Crystal & Symmetry & Case & Functional & Volume [Å³ per atom] & experiment \\
\hline
CaPdF6 & #225 & - & SevenNet-0 (machine-learned potential) & 18.5 & CaPdF6 (R-3): volume = 14.18 Å³/atom (diffraction) \\
CdZn2Te3 & #9 & +0.75% biaxial strain in the (001) plane & DFT (LDA) & 29.7 & - \\
SrMg2Ag4 & #139 & - & r2SCAN+rVV10 & 20.9 & - \\
ordered Mo0.75W0.25 & #223 & - & vdW-DF3-opt2 & 15.9 & - \\
ScNi4Sb & #216 & - & PET-OMat-S (machine-learned potential) & 13.7 & - \\
MgNiCuZn & #216 & at 2.5 GPa & DFT (LDA) & 12.2 & - \\
HfSn3S7Se & #160 & - & DFT-r2SCAN & 24.1 & - \\
ScSbSe & #139 & - & SevenNet-0 (machine-learned potential) & 23.0 & - \\
Al6PSb5 & #156 & - & DFT (LDA) & 26.9 & - \\
AuPd5As & P4/mmm & - & SevenNet-0 (machine-learned potential) & 16.5 & - \\
Mg2Sc2Cu3 & #166 & - & PET-MAD-S 1.6 (machine-learned potential) & 17.9 & - \\
SrSi2-type barium disilicide & - & - & HISS & 25.1 & BaSi2 (P-3m1): volume = 25.20 Å³/atom (diffraction) \\
TiGeO4 & #65 & -0.75% uniaxial strain along [001] & DFT-r2SCAN & 9.9 & - \\
NbRh2Hg & I4/mmm & - & BEEF-vdW & 16.6 & - \\
Ta2GaC & #160 & - & PET-OMAD-S (machine-learned potential) & 14.0 & - \\
GaB2P3 & #156 & at 16 GPa & DFT-PBEsol & 12.6 & - \\
CsAuZnTe2 & #67 & - & BEEF-vdW & 37.5 & - \\
Cs2BrClF4 & #10 & - & r2SCAN+D3(BJ)-ATM & 26.5 & - \\
Co3RuGeSi3 & #146 & - & DFT-PBEsol & 11.5 & - \\
La7In & Fm-3m & - & DFT-r2SCAN & 34.1 & - \\
SrZnGa4 & #191 & - & AM05 & 20.1 & - \\
ZrPt2In & #225 & - & DFT-r2SCAN & 18.1 & - \\
Al2NP & Pmn21 & - & DFT-PBEsol & 14.6 & - \\
cubic zirconium trialuminide & - & at 3 GPa & SevenNet-0 (machine-learned potential) & 16.8 & ZrAl3 (I4/mmm) at ambient pressure: volume = 17.28 Å³/atom (diffraction) \\
Nb2W & #12 & - & DFT-HSE06 & 17.1 & - \\
CuNiCo4 & #216 & - & r2SCAN+rVV10 & 11.4 & - \\
HfGeSe4 & #88 & +2.4% uniaxial strain along [100] & SevenNet-0 (machine-learned potential) & 23.3 & - \\
MgAl2F8 & #12 & - & rVV10 & 14.5 & - \\
WMo2S2Se4 & Cm & -1.2% uniaxial strain along [010] & optB88-vdW & 20.2 & - \\
ordered Hf0.5Zr0.5GeO4 & #8 & at 20 GPa & DFT-r2SCAN & 11.2 & - \\
Ni2InSn & #194 & - & DFT-HSE06 & 15.9 & - \\
ordered CuGaSe0.5Te1.5 & #5 & -1.2% biaxial strain in the (001) plane & r2SCAN+SOC & 25.6 & - \\